Calculated properties

[rVV10] As8Se3 (space group R-3m), Cl_Se defect (6-fold site), on 1 of 12 sublattice sites: electronic DOS in a window of about ±0.4 eV centered on the Fermi energy = 0.226 states/eV per atom
[PBEsol] double perovskite Ca2FeO6Os(010) surface (space group P21/c), 8.3 Å thin film (remark: doubtful): specific surface energy = 1.30 J m⁻²
[PBEsol] Ca2AgTeO6 (space group P1), neutral Te-on-Ca antisite (site 1 of 2), 30-atom cell: electronic DOS in a window of about ±0.4 eV centered on the Fermi energy = 0.247 states/eV per atom
[HISS] AgAlTe2 (space group I-42d), Ru substituting for Ag, 1 in 8: computed widest DOS gap near the Fermi level EF = 2.337 eV, computed HOMO-LUMO energy gap ΔEHL = 2.337 eV, net spin magnetisation per cell = 3 Bohr magnetons, largest atomic spin magnetic moment = 2.397 Bohr magnetons; vs measured: undoped AgAlTe2 (chalcopyrite, I-42d): band gap = 2.2 eV
[OFR2] CInTiV (space group P63mc): electronic DOS in a window of about ±0.2 eV centered on the Fermi energy = 0.614 states/eV per atom
[HSEsol] α-elemental bismuth, Pb_Bi defect, on 1 of 32 sublattice sites (remark: doubtful): electronic DOS in a window of about ±0.4 eV centered on the Fermi energy = 0.204 states/eV per atom
[r2SCAN] Ni3Fe (space group P4/nmm), (100) surface, 7.3 Å film: specific surface energy = 2.52 J m⁻²
[HSEsol] AgCaGaMg(110) surface (space group F-43m), 9.8 Å thin film (remark: doubtful): electronic DOS in a window of about ±0.2 eV centered on the Fermi energy = 0.308 states/eV per atom
[SOGGA] LaYAgZn (space group P4mm), neutral Y vacancy, 32-atom cell, from the pure elements (remark: doubtful: it includes the strain energy of another functional's geometry): formation energy E_f = 2.51 eV
[r2SCAN] Al4Ca2IrPt3 (space group P-4m2), neutral V_Al defect (site 1 of 3), 30-atom simulation cell: average displacement of first-nearest-neighbor atoms away from the defect site = -0.004 angstrom, largest displacement of a host atom = 0.056 angstrom
[HSE06] Yb2O2S (space group P-3m1) (remark: doubtful: two programs disagree under PBEsol; 4f levels left out): computed band gap = 4.17 eV
[r2SCAN+rVV10+SOC] Sc3Ni2In4 (space group P-6), Cd substituting for In (11-fold site), 1 in 12: electronic DOS in a window of about ±0.4 eV centered on the Fermi energy = 0.397 states/eV per atom
[PBEsol] Mg6CoNiO8 (space group P4/mmm), neutral Mg vacancy (site 3 of 3), 32-atom cell (remark: doubtful: the moment doesn't fit the electron count, so bands are partly filled on this k-mesh): electronic DOS in a window of about ±0.4 eV centered on the Fermi energy = 0.346 states/eV per atom, spin polarization around the Fermi energy = -42.58 %, net spin magnetisation per cell = 2.827 Bohr magnetons, largest atomic spin magnetic moment = 1.350 Bohr magnetons
[r2SCAN] Ru6CoAg (space group P4/mmm), Au substituting for Co, 1 in 4: a-axis lattice constant = 3.797 angstrom, lattice parameter c = 7.617 angstrom, mean distance between the dopant and its 12 nearest neighbours = 2.722 angstrom, relative change in mean atomic volume = 1.719 %
[PBEsol] AlCu3Ti2(10-10) surface (space group P63/mmc), 12.8 Å thin film: electronic DOS in a window of about ±0.2 eV centered on the Fermi energy = 0.854 states/eV per atom, spin polarization around the Fermi energy = 19.26 %, largest atomic spin magnetic moment = 1.002 Bohr magnetons
[LAK] InPd3 (space group Pm-3m): electronic DOS in a window of about ±0.4 eV centered on the Fermi energy = 0.678 states/eV per atom
[HSEsol] dicalcium plumbide(100) surface (space group Pnma), 11.0 Å thin film: ionization potential (IP) = 2.93 eV
[PBEsol] FeRh4Si2 (space group R-3m), (0001) surface, 13.3 Å film: specific surface energy = 1.98 J m⁻²
[PBEsol] BaO4SnSr (space group Cmcm), Ag_Sr defect, on 1 of 6 sublattice sites: substitution energy E_sub = 7.01 eV
[r2SCAN] Al3As2P(100) surface (space group I-4m2), 7.9 Å thin film: ionization potential (IP) = 5.74 eV
[r2SCAN+D3(BJ)] S2Se8Sn4Zr (space group P3m1), Te_Se defect (site 5 of 8), on 1 of 24 sublattice sites: a-axis lattice constant = 3.798 angstrom, lattice parameter c = 30.95 angstrom, mean distance between the dopant and its 3 nearest neighbours = 2.874 angstrom, relative change in mean atomic volume = 0.976 %
[HSE06] As3In5P2 (space group C2), Te_P defect, on 1 of 6 sublattice sites: computed widest DOS gap near the Fermi level EF = 0.554 eV, computed HOMO-LUMO energy gap ΔEHL = 0.000 eV; vs measured: As3In5P2 (alloy, F-43m): band gap = 0.79 eV (film, 77 K, photoluminescence)
[r2SCAN] vanadium aluminium carbide(11-20) surface (space group R3m), 8.6 Å thin film: E_vac − EF = 3.80 eV
[SevenNet-0 (machine-learned potential)] HfCuGeSi (space group P4/nmm) (remark: without LO-TO splitting): highest phonon wavenumber at q = 0 (without LO–TO splitting) = 266 1/cm